Computed values

When Ca2FeI6 in Fm-3m (on the lattice of Sr2FeI6) is calculated with PBE, the calculated band gap is 0.0 eV.

When Si (P63/mmc) is measured, the band gap is 1.2 eV (4-layer polytype, optical transmission). When hexagonal diamond Si is calculated with GW (G0W0 from LDA), the calculated band gap is 1.0 eV.

Experimentally, InI3 (P21/c) has an optical gap of 2.71 eV (from a Tauc plot for indirect transitions, at an unstated temperature, by diffuse reflectance, on a powder). We ran r2SCAN+D3(BJ) on β-InI3 and found that its calculated band gap is 2.6 eV.

We ran HSE06@PBE on a sheet of HfPtSSe3 and found that its calculated band gap is 1.2 eV.

When ordered WTiSe0.5S0.5Te3 in Pm (+0.75% equibiaxial strain in (001)) is calculated with PBEsol, the calculated band gap is 0.0 eV.

When a sheet of ordered GeS0.5Se0.5 (biaxially strained in plane by +2%) is calculated with PBEsol, the calculated band gap is 1.2 eV.

We ran HSE06@PBE on AlBP2 in Pmn21 and found that its calculated band gap is 1.2 eV.

Measurements on BaSnP2O8 (C2/m) find an optical gap of 3.65 eV (UV absorption edge, UV-Vis absorption). We ran vdW-DF-C09 on BaSnP2O8 in C2/m and found that its calculated band gap is 3.5 eV.